Ga4P3Bi [I-42m] | GLLB-SC | computed electronic band gap: 1.07 eV
TaRhCu2Ni2 [Imm2] | HSE06 | average volume per atom: 12.3 Å³/atom
Cd2SnSiAs4 [I-42m] | PBEsol | average volume per atom: 25.7 Å³/atom
Ta3W3Ti2 [Immm], at 8 GPa | r²SCAN | mean density of states in a window of roughly ±0.2 eV centred on E_F: 0.975 states/eV per atom
Ag2ZnSnS4 [I-42m], P = 4.5 GPa | HSE06 | computed electronic band gap: 1.53 eV
Li2MgI4 [P2/m] | evGW0@PBEsol | computed electronic band gap: 4.11 eV
Nb5Pd2 [I4/mmm] | HSE06 | average volume per atom: 17.0 Å³/atom
SnTeSe4 [C2/m] | HSE06+D3(BJ) | computed direct band gap: 0.873 eV | hole conductivity effective mass (directional harmonic mean): 0.333 m_0
Pr2Ru2Al2C [C2/m] | r²SCAN+SOC | magnetic moment: 0.63 μB/atom
Co2B [I4/mcm] | r²SCAN | unit cell dimension a: 4.920 Å | cell length c: 4.260 Å | density: 8.289 g cm⁻³ | average distance from each atom to its closest neighbor: 2.116 Å | shortest bond length from Co to its first coordination sphere: 2.116 Å | maximum first-shell bond length around cobalt: 2.702 Å; vs measured: a = 4.997, c = 4.213 Å (tetragonal I4/mcm, 0 K), density = 8100 kg/m³
BaSiO3 [P212121], +2.4% biaxial strain in the (001) plane, other dimensions held | rigid-ion Morse (force field) | strain energy per atom: 6.665 meV/atom | avg. in-plane stress (+ = tension): 2.526 GPa
BiGaSeO6 [P312] | MS2 | electron band mass: 0.70 m_0
Cu3VO4 [P-3m1] | rev-vdW-DF2 (remark: doubtful) | electron band mass: 4.18 m_0
Ti2ZrSiGe5 [C2] | r²SCAN | computed electronic band gap: 0.00 eV
C3I3N3 [R-3c] | r²SCAN+D3(BJ) | computed electronic band gap: 2.71 eV
FeNi [Pmma], fixed FePd cell | WC | mean density of states in a window of roughly ±0.2 eV centred on E_F: 1.053 states/eV per atom | Fermi velocity averaged over the Fermi surface: 2.672 10⁵ m/s | spin polarisation near the Fermi level: -65.88 % | maximum local spin moment: 2.954 Bohr magnetons; vs measured: unstrained FeNi (alloy, Fm-3m): ordered moment = 2.6 μB (for Fe, neutron diffuse scattering)